DFT results

According to vdW-DF-cx, CaF2-type cobalt disilicide has an atomic volume of 12.8 Å³ per atom. In the lab, it shows a volume of 12.87 Å³/atom (diffraction).
At the GGA-PBE level, InBAsSb (space group Pmm2) shows an atomic volume of 23.2 Å³ per atom.